Simulation summary

When C5H5Ag2Cl2NS (P21/c) is calculated with r2SCAN+rVV10 shifted to the HSE06 gap, the n(589 nm) at 19° from the a axis is 2.02, the refractive index n$_b$ at 589 nm is 2.06 and the refractive index at 17° from [001] at a wavelength of 589 nm is 2.60. We ran r2SCAN+U+rVV10 shifted to the HSE06 gap on TiCl3 (C2/c) and found that its refractive index at 24° from [001] at a wavelength of 589 nm is 1.92, its refractive index n$_b$ at 589 nm is 1.98 and its n(589 nm) at 25° from the a axis is 2.11. Experimentally, TiCl3 (P63/mcm) has a refractive index of 1.85 (at 700 nm, optical interference during film growth). We ran r2SCAN shifted to the HSE06 gap on SnCaS$_3$ (R-3, #148) and found that its ordinary refractive index at 589 nm is 2.66 and its real part of the refractive index for E ∥ c at 589 nm is 2.58. We ran r2SCAN shifted to the HSE06 gap + spin-orbit coupling on SnPb$_2$SrBr$_8$ (P2/m, #10) and found that its refractive index n$_b$ at 589 nm is 2.30, its refractive index at 19° from [001] at a wavelength of 589 nm is 2.31 and its n(589 nm) at 19° from the a axis is 2.32. We ran r2SCAN shifted to the HSE06 gap on Rb$_2$O$_2$ (Immm, #71) and found that its refractive index for 589 nm light polarised parallel to the a-axis is 1.61, its refractive index n$_b$ at 589 nm is 1.71 and its real part of the refractive index for E ∥ c at 589 nm is 1.58. When ScBiLi$_4$O$_6$ (C2, #5) is calculated with r2SCAN shifted to the HSE06 gap, the principal refractive index at 589 nm (axis nearly normal to the ab plane) is 1.98, the refractive index n$_b$ at 589 nm is 2.05 and the n(589 nm) at 3° from the a axis is 2.06. When Ni$_3$Rb$_2$S$_4$ (Fmmm, #69) is calculated with r2SCAN shifted to the HSE06 gap, the refractive index for 589 nm light polarised parallel to the a-axis is 2.66, the refractive index n$_b$ at 589 nm is 2.65 and the real part of the refractive index for E ∥ c at 589 nm is 2.49. We ran r2SCAN+rVV10 shifted to the HSE06 gap on C8H8ClNO2 (P21) and found that its n(589 nm) at 18° from the a axis is 1.59, its refractive index n$_b$ at 589 nm is 1.94 and its refractive index at 11° from [001] at a wavelength of 589 nm is 2.02.